First-principles data

compound, symmetry, case, method, remark, result, measured
Lu8MnZn3, "P6_3mc, hexagonal", -, DFT-PBE, -, volume 24 Å^3/atom, -
Hg6Se5Te, P3m1, on the lattice of Cd6Se5Te, SevenNet-0 (machine-learned potential), -, compression modulus 46 GPa, -
SnSe2, -, 2D form, DFT-PBE, -, theoretical E_gap 0.8 eV, -
HfZrS2TeSe, "Pm, monoclinic", -, DFT-PBE, -, theoretical E_gap 0.0 eV, -
AlVC2, "P3m1, trigonal", under biaxial strain of -1% in the (0001) plane, PET-OMAD-S (machine-learned potential), -, E_strain 3.098 meV/atom; average in-plane stress (σ_xx + σ_yy)/2 (tensile > 0) -4.767 GPa, -
HgTiO2Cl2, "Pmm2, orthorhombic", -, PBE+D3(BJ), -, directionally averaged hole effective mass (harmonic mean) 0.794 m0, -
Al5PAs2Sb2, "Cm, monoclinic", -, DFT-PBE, doubtful, directionally averaged hole effective mass (harmonic mean) 0.337 m0, -
Mg3CdZn4O8, "Pm, monoclinic", -, PBEsol+D3(BJ), -, conduction-band effective mass 0.20 m0, -
MnSbTe3, C2/m, -, rev-vdW-DF2, -, largest single-site spin moment (m_max) 2.825 μB, -
V3Fe3Co2, "P-4m2, tetragonal", "(001) biaxial strain, ε_∥ = +1%, ε_⊥ = 0", DFT-PBEsol, doubtful, total magnetic moment per atom 1.0 μB per atom, -
Nb7Co6 mu phase, -, under uniaxial strain of +0.5% in the [0001] direction, DFT-PBEsol, -, unit cell dimension a 4.905 angstrom; c lattice constant 25.87 angstrom; density ρ 9.277 g/cm³; average distance from each atom to its closest neighbor 2.519 angstrom; shortest Nb–neighbor distance in the first coordination shell 2.494 angstrom; maximum first-shell bond length around niobium 3.119 angstrom, -
VSe2, -, 2D form, DFT-HSE06, doubtful: this k-mesh is coarse for a metal, work function 4.9 eV, -
Tl2InGaF6, "Fm-3m, cubic", -, DFT-PBEsol, -, theoretical smallest valence-to-conduction band gap at the same k-point 1.986 eV, -
InBN2, P3m1, -, PBE+SOC, -, conduction-band effective mass 0.18 m0, -
MgPbO2, "P4/nmm, tetragonal", -, rev-vdW-DF2, -, directionally averaged hole effective mass (harmonic mean) 1.086 m0, -
HgSnSeTe, "P4/mmm, tetragonal", -, DFT-PBEsol, -, N(E) within ~0.2 eV of E_F 0.362 states/eV per atom; mean carrier speed at the Fermi energy 7.121 10⁵ m/s, -
GaTe, "Pm-3m, cubic", -, DFT-PBE, doubtful, N(E) within ~0.2 eV of E_F 0.604 states/eV per atom, -
Zr2NbN3, "Cmmm, orthorhombic", -, DFT-PBE, -, volume 12 Å^3/atom, -
wurtzite InP, -, -, PBE0@PBE, -, theoretical smallest valence-to-conduction band gap at the same k-point 2.018 eV, "InP (P63mc): band gap = 1.42 eV (nanostructure, 300 K, photoluminescence)"
WReSe2Te2, P3m1, -, optB88-vdW, -, volume 24 Å^3/atom, -
GaSe, -, "2D form, uniaxial strain ε_xx = +0.8%, x ∥ shortest lattice vector", DFT-PBEsol, -, E_strain 0.341 meV/atom; 2D uniaxial stress σ (positive in tension) 0.554 N/m, -
ScAl3O6, "R3, rhombohedral", -, MACE-MPA-0+D3(BJ) (machine-learned potential), -, elastic modulus C44 112.5 GPa; Poisson's ratio (Voigt–Reuss–Hill average) 0.267; polycrystalline longitudinal sound velocity 9.612 km s⁻¹; transverse acoustic velocity v_T in polycrystalline form 5.416 km s⁻¹; Debye temperature (elastic) 854.3 K, -
Mo2S3Se, P-3m1, -, PBE+D3(BJ), -, volume 18 Å^3/atom, -
NbNO, "I4_1md, tetragonal", -, DFT-PBE, -, "lowest ω_opt(Γ) (< 0 if imaginary) 72.39 cm^-1; orientationally averaged electronic relative permittivity ε_r,∞ 8.815; isotropically averaged refractive index n(λ → ∞) 2.969", -
PbRu3O8, Cmmm, -1.5% biaxial strain in the (001) plane, DFT-r2SCAN, -, N(E) within ~0.4 eV of E_F 0.560 states/eV per atom, -
CrNbO4, "I-4m2, tetragonal", "(001) biaxial strain, ε_∥ = +3%, ε_⊥ = 0", DFT-PBEsol, -, N(E) within ~0.2 eV of E_F 0.103 states/eV per atom; spin polarization around the Fermi energy 72.80 %; largest single-site spin moment (m_max) 2.383 μB; E_strain 29.62 meV/atom; average in-plane stress (σ_xx + σ_yy)/2 (tensile > 0) 12.73 GPa, -
Y2Co3P4, "Ibam, orthorhombic", -, DFT-PBE, -, total magnetic moment per atom 0.2 μB per atom, -
NdY2O4Cl, "P4/mmm, tetragonal", -, SevenNet-0 (machine-learned potential), -, volume 18 Å^3/atom, -
PbSnSeTe, "P4/mmm, tetragonal", "+3% strain along the [100] axis, no transverse cell relaxation", DFT-PBE, -, E_strain 6.171 meV/atom; uniaxial tensile stress (negative in compression) 2.136 GPa, -
zinc-blende CdTe, F-43m, -, DFT-PBE, -, unit cell dimension a 6.618 angstrom; density ρ 5.499 g/cm³; average distance from each atom to its closest neighbor 2.866 angstrom; shortest Te–neighbor distance in the first coordination shell 2.866 angstrom; maximum first-shell bond length around tellurium 2.866 angstrom, "a = 6.482 Å (zinc blende), density = 5.84 g/cm³"
CdMg2ZnS3Se, "Cm, monoclinic", under biaxial strain of +1.2% in the (001) plane, DFT-r2SCAN, -, unit cell dimension a 8.202 angstrom; unit-cell parameter b 8.194 angstrom; c lattice constant 5.579 angstrom; density ρ 3.557 g/cm³; average distance from each atom to its closest neighbor 2.426 angstrom; shortest S–neighbor distance in the first coordination shell 2.372 angstrom, -
4H-Ge, -, under biaxial strain of +2.4% in the (0001) plane, PET-OMat-S (machine-learned potential), -, E_strain 11.18 meV/atom; average in-plane stress (σ_xx + σ_yy)/2 (tensile > 0) 2.975 GPa, -